DFT results

MgGeO3 ilmenite, start: r²SCAN; GW (G₀W₀@r2SCAN); calculated electronic band gap: 6.98 eV; vs experiment: MgGeO3 (Pbca): optical gap = 5.68 eV (polycrystal, 295 K, diffuse reflectance)
kesterite ZnCu2SiS4; DFT-HSE06; calculated electronic band gap: 2.98 eV; vs experiment: ZnCu2SiS4 (orthorhombic, wurtzite-derived, Pmn21): band gap = 2.94 eV
RbSiH3 in P21/m; DFT-HSE06; calculated electronic band gap: 2.73 eV
Be2BC in P-3m1, #164; DFT-r2SCAN; calculated electronic band gap: 0.00 eV
Nb2O5 in Cmm2, #35; DFT-HSE06; calculated electronic band gap: 3.46 eV; vs experiment: Nb2O5 (phase not stated): band gap = 3.4 eV (n-type)
HgRb3CsAs2 in P-3m1, #164; DFT-HSE06; calculated electronic band gap: 1.13 eV
SrCa4Sb4 in Cmce; DFT-HSE06; calculated electronic band gap: 0.40 eV
MgHSI in P6_3mc, #186; DFT-HSE06; calculated electronic band gap: 4.31 eV
MnLi4H6 in Im-3m, #229; DFT-HSE06; calculated electronic band gap: 2.67 eV
LiLaP2 in P21/m; DFT-HSE06; calculated electronic band gap: 0.82 eV
cubic Laves phase V2Zr; DFT-PBEsol; calculated electronic band gap: 0.00 eV; vs experiment: band gap = 0 eV (a metal, no gap)
monoclinic MoRb2O4; DFT-HSE06; calculated electronic band gap: 5.97 eV